{"compound": "orthorhombic TiGe2", "space_group": "#71", "method": "LDA", "density of states at the Fermi level [states/eV per atom]": 0.564, "mean Fermi velocity [10⁵ m/s]": 5.782}
{"compound": "hexagonal GeC", "space_group": "#194", "method": "LDA", "remark": "doubtful: the gap is so narrow that the bands may be inverted", "hole mass (harmonic mean over directions) [m_e]": 0.484}
{"compound": "monoclinic Mo2CoS4", "space_group": "#12", "system": "-2.25% (010) biaxial strain, out-of-plane dimension fixed", "method": "MACE-MPA-0 (machine-learned potential)", "energy relative to the unstrained cell [meV/atom]": 13.11, "mean in-plane stress, positive in tension [GPa]": -6.498}
{"compound": "delafossite ScCuO2", "space_group": "R-3m", "system": "+1.2% uniaxial strain along [0001]", "method": "PBEsol", "static permittivity": 13.6}
{"compound": "rhombohedral In5Al2P2As5", "space_group": "#160", "method": "PBEsol", "volume [Å³ per atom]": 25.8}
{"compound": "monoclinic ordered MgSe0.4Te0.6", "space_group": "#12", "method": "PBE", "computed band gap [eV]": 0.80}
{"compound": "Ba3ZrTi2O9", "space_group": "P4/mmm", "method": "r2SCAN", "computed band gap [eV]": 2.18}
{"compound": "ZrTa5C6", "space_group": "P-3m1", "method": "revTPSS", "density of states within about 0.4 eV of the Fermi level [states/eV per atom]": 0.296}
{"compound": "cubic FeSi", "space_group": "#221", "method": "LAK", "remark": "doubtful: it includes the strain energy of another functional's geometry", "energy relative to the P213 structure [meV/atom]": 15.03}
{"compound": "Na2CoSnO4", "space_group": "C2/m", "method": "PBE", "energy of formation [eV per atom]": -1.44}
{"compound": "HfAlN", "space_group": "Pmn21", "method": "PBE", "density of states at the Fermi level [states/eV per atom]": 0.321}
{"compound": "orthorhombic In2GaPAs2", "space_group": "#44", "method": "PBEsol", "energy of formation [eV per atom]": -0.22}
{"compound": "NbCrN", "space_group": "P4/nmm", "system": "+1.2% biaxial strain in the (001) plane", "method": "PBE", "lattice constant a [Å]": 3.059, "lattice constant c [Å]": 7.317, "density [g/cm³]": 7.709, "mean distance to the nearest neighbour [Å]": 2.068, "shortest distance from Nb to its first shell of neighbours [Å]": 2.178, "longest distance from Nb to its first shell of neighbours [Å]": 2.296, "measured": "unstrained NbCrN (P4/nmm): a = 3.037, c = 7.391 Å (diffraction)"}
{"compound": "monoclinic ordered In0.5Ga0.5N", "space_group": "#8", "system": "+3% [001] uniaxial strain, lateral dimensions fixed", "method": "PBEsol", "mean electron mass [electron masses]": 0.05}
{"compound": "rhombohedral Mn4Co11Si5", "space_group": "#166", "method": "PBE", "net moment [μB per atom]": 1.19}
{"compound": "monoclinic Co7Cu", "space_group": "#12", "system": "+0.5% strain applied along the [001] axis", "method": "PBEsol", "volume [Å³ per atom]": 10.6}
{"compound": "Sb2O2ClBr", "system": "atomically thin sheet", "method": "HSE06", "ionization potential [eV]": 7.32}
{"compound": "high quartz (SiO2)", "system": "+2.4% biaxial strain parallel to (10-10)", "method": "HSE06@PBE", "computed smallest direct gap [eV]": 7.510, "measured": "unstrained SiO2 (P42/mnm): optical gap = 8.75 eV (single crystal, 290 K, optical absorption threshold)"}
{"compound": "gamma-Si3N4", "space_group": "Fd-3m", "system": "at 20 GPa", "method": "PET-MAD-S 1.6 (machine-learned potential)", "enthalpy relative to the I-43d structure [meV/atom]": -87.88}
{"compound": "monoclinic In2Ga3P2As3", "space_group": "#8", "method": "PBEsol", "mean electron mass [electron masses]": 0.03}
{"compound": "rutile MgF2", "space_group": "#136", "method": "r2SCAN", "computed band gap [eV]": 7.99, "measured": "band gap = 12.0 eV"}
{"compound": "cubic Na2Cd3Te4", "space_group": "#215", "system": "at the lattice parameters of Na2Mg3Te4", "method": "LDA", "mean distance to the nearest neighbour [Å]": 2.850, "mean distance from the Cd site to its 4 nearest neighbours [Å]": 2.854}
{"compound": "wolframite-type NiWO4", "system": "spin-paired calculation", "method": "BLYP", "remark": "doubtful: it includes the strain energy of another functional's geometry", "energy relative to the ferromagnetic start [meV per Ni atom]": 681.9}
{"compound": "trigonal ScAlB2N4", "space_group": "#156", "method": "GW (G0W0 from PBE)", "computed band gap [eV]": 3.14}